DFT results

| Crystal | Symmetry | System | expt. | Functional | Remark | Result |
|---|---|---|---|---|---|---|
| Fe₃Ge₂ | R3̄m | - | Fe1.5Ge (alloy, Ni2In type, P63/mmc): saturation moment per atom 0.84 μB | PBEsol | - | magnetic moment 1.0 μB/atom |
| Li₂TlCl₃ | P4̄m2 | - | - | HSE06 | - | a-axis lattice constant 3.869 Å; unit-cell edge length c 9.436 Å; calculated density 3.815 g/cc; average nearest-neighbor distance 2.543 Å; average distance from Cl to its 2 nearest neighbors 2.392 Å |
| Ti₃CuAg₂S₈ | R3̄m | - | - | r²SCAN | - | mean atomic volume 19 A^3/atom |
| Ba₂Ca₂Ag₄Te₃SF₄ | I4mm | - | - | HSE06 | - | ΔHf -2.1 eV atom⁻¹ |
| BaSrSn₂N₄ | I4̄ | - | - | r²SCAN | - | mean atomic volume 18 A^3/atom |
| Mg₂ZrO₄ | C2/m | neutral missing O atom (V_{O}) (next to 2 Mg and 2 Zr), 42 atoms per supercell, pure elements as reference | - | PBEsol | - | formation energy E_f 6.3 eV |
| In₃GaAs₄ | Amm2 | - | - | mBEEF | doubtful: it includes the strain energy of another functional's geometry | ΔHf -0.3 eV atom⁻¹ |
| AuAl | Pnma | - | AuAl (monoclinic B31, P21/m): band gap 0 eV (metallic, no gap) | LDA+SOC | - | calculated band-gap energy 0.0 eV |
| Sr₂Zr₃O₈ | C2/m | - | - | LDA | - | hole effective mass mh* harmonically averaged over directions 2.148 m0 |
| Ta₃V₈Au | P3m1 | neutral missing Ta atom (Va_{Ta}) (next to 1 Au, 3 Ta and 12 V), 36 atoms per supercell, pure elements as reference | - | PBEsol | - | formation energy E_f 5.2 eV |
| YPtPdIn | F4̄3m | (110) surface plane, film 7.1 angstroms in thickness | - | TM | doubtful: it includes the strain energy of another functional's geometry | E_surf 1.4 J/m² |
| SrCO₃ | P2₁/m | (010) surface plane, film 5.1 angstroms in thickness | - | TPSS | - | calculated band-gap energy 4.3 eV |
| NaCoNi₂O₆ | C2/m | N replacing O (N_{O}) (site 1 of 2), 1 of 30 replaced | - | PBEsol | - | net spin magnetic moment per cell 1 Bohr magnetons; maximum site-projected spin moment 0.374 Bohr magnetons |
| Mn₂FeCo | I4̄m2 | - | - | HSE06 | doubtful: it includes the strain energy of another functional's geometry | ΔHf 0.7 eV atom⁻¹ |
| MnW₃B₈ | Pm | - | - | LDA | doubtful: it includes the strain energy of another functional's geometry | ΔHf -0.3 eV atom⁻¹ |
| ZnTa2O6 | P42/mnm | - | ZnTa2O6 (Pbcn): volume 11.32 Å³/atom (diffraction) | HSE06 | - | mean atomic volume 12 A^3/atom |